When LuHf in P-6m2 is calculated with rSCAN, the volume is 25 Å³ per atom.
We ran DFT (PBE) on hcp Re in P63/mmc (remark: doubtful) and found that its mean Fermi velocity is 5.168 10⁵ m/s.
When CsCl-type ruthenium monosilicide (at 3 gigapascals) is calculated with DFT (r2SCAN), the volume is 12 Å³ per atom.
We ran DFT (PBEsol) on CdMg3O4 in Pm-3m and found that its lattice constant a is 4.395 Å, its density is 4.875 g/cm³, its mean distance to the nearest neighbour is 2.198 Å, its shortest distance from Mg to its first shell of neighbours is 2.198 Å and its longest distance from Mg to its first shell of neighbours is 2.198 Å.
When PdB in Pnma (in the unit cell of CoB) is calculated with DFT (PBEsol), the density of states within about 0.2 eV of the Fermi level is 0.225 states/eV per atom.
We ran DFT (PBE) on CsCl-type lithium auride (biaxial ε_∥ = +2%, (111) plane) and found that its density of states within about 0.2 eV of the Fermi level is 0.235 states/eV per atom and its mean Fermi velocity is 11.15 10⁵ m/s.
When ScInO3 in Pm-3m is calculated with MACE-MPA-0 (machine-learned potential), the lowest optical phonon at the zone centre (negative if imaginary) is -228.3 cm⁻¹.
We ran r²SCAN+rVV10 on LaRu3Sn2 in P6/mmm (remark: doubtful: it includes the strain energy of another functional's geometry) and found that its energy of formation is -0.2 eV per atom.
When CdZnSn2O6 in R3 (-0.5% biaxial strain in the (0001) plane) is calculated with DFT (PBEsol), the volume is 12 Å³ per atom.
When a sheet of PtTe is calculated with DFT (r2SCAN), the lowest optical phonon at the zone centre (negative if imaginary) is 86.80 cm⁻¹.
We ran GLLB-SC on hafnium tetrachloride in P2/c ([001] axis strained uniaxially by +1%) and found that its mean electron mass is 2.55 electron masses.
We ran SevenNet-l3i5 (machine-learned potential) on bismuth scandate in R3c and found that its volume is 14 Å³ per atom. In the lab, BiScO3 (C2) shows a volume of 13.73 Å³/atom (diffraction).
We ran DFT (LDA) on SrBiFeMnO6 in R3 (-3% uniaxial strain along [0001]) and found that its net moment is 0.8 μB per atom.
We ran DFT (PBEsol) on Al3GaB2N6 in P3m1 and found that its volume is 9 Å³ per atom.
We ran DFT (LDA) on lithium indium oxide in P41212 and found that its hole mass (harmonic mean over directions) is 1.285 m_e.
We ran PET-MAD-S 1.6+D3(BJ) (machine-learned potential) on 4H-SiC in P63mc and found that its volume is 10 Å³ per atom. As measured, SiC (R3m) has a volume of 10.34 Å³/atom (diffraction).
We ran DFT (LDA) on SnSi4C3Ge2 in R3m (at 8 gigapascals) and found that its density of states within about 0.2 eV of the Fermi level is 0.140 states/eV per atom.
We ran DFT (PBE) on HfTaC2 in R-3m (-1% biaxial strain in the (0001) plane) and found that its lattice constant a is 3.191 Å, its lattice constant c is 31.77 Å, its density is 13.64 g/cm³, its mean distance to the nearest neighbour is 2.257 Å, its shortest distance from Hf to its first shell of neighbours is 2.284 Å and its longest distance from Hf to its first shell of neighbours is 2.307 Å. As measured, unstrained Ta0.5Hf0.5C (alloy, rock salt, Fm-3m) has a density of 13.6 g/cm³ (X-ray diffraction).
We ran SevenNet-l3i5 (machine-learned potential) on CdCa3F8 in Cmmm ([001] axis strained uniaxially by -1%) and found that its volume is 14 Å³ per atom.
We ran MACE-MPA-0 (machine-learned potential) on Pt7TaSi8 in Pm and found that its shear modulus (Hill average) is 66.17 GPa, its Young's modulus (Hill average) is 177.8 GPa, its Poisson's ratio (Hill average) is 0.344, its longitudinal speed of sound in a polycrystal is 4.823 km/s, its transverse speed of sound in a polycrystal is 2.353 km/s and its elastic Debye temperature is 316.4 K.
When Li2NiP2O7 in Imma is calculated with DFT (PBE), the mean electron mass is 4.69 electron masses.
We ran GFN1-xTB (tight binding) on Ge3Si in R3m (biaxial ε_∥ = -2%, (10-10) plane) and found that its energy relative to the unstrained cell is 8.387 meV/atom and its mean in-plane stress, positive in tension is -2.866 GPa.
We ran rVV10 on VNbS4 in P-6m2 (-1.2% biaxial strain in the (0001) plane) and found that its computed band gap is 0.0 eV.
When rock salt strontia in Fm-3m is calculated with revPBE+D3(BJ), the mean electron mass is 0.53 electron masses. In experiments on it, the electron mass is 0.77 m_e (polaron, Hall mobility).
We ran DFT (LDA) on Si2GeO6 in C222 (+1% biaxial strain in the (001) plane) and found that its computed band gap is 4.6 eV.
When LuNbSi2 in Pmc21 is calculated with revPBE (remark: doubtful: it includes the strain energy of another functional's geometry), the energy of formation is -0.6 eV per atom.
We ran DFT (r2SCAN) on Zn2CdMgS4 in Amm2 (+3.6% (010) biaxial strain, out-of-plane dimension fixed) and found that its mean distance to the nearest neighbour is 2.434 Å, its shortest distance from Cd to its first shell of neighbours is 2.567 Å and its longest distance from Cd to its first shell of neighbours is 2.577 Å.
When α-lithium iodate is calculated with DFT (PBE), the energy of formation is -0.8 eV per atom. Measurements on it find a formation enthalpy of -120.31 kcal/mol (298 K).
We ran DFT (PBEsol) on Sc4In3N7 in Cm and found that its hole mass (harmonic mean over directions) is 0.477 m_e.
We ran DFT (PBE) on zinc-blende CdSe in F-43m and found that its volume is 30 Å³ per atom. As measured, CdSe (P63mc) has a volume of 28.05 Å³/atom (diffraction).
We ran DFT (PBE) on CoDy2Si2 in C2/m and found that its energy of formation is -0.8 eV per atom.
We ran rSCAN on indium in I-43d and found that its computed band gap is 0.0 eV. Experiment gives In (I4/mmm) a band gap of 0 eV (a metal, no gap).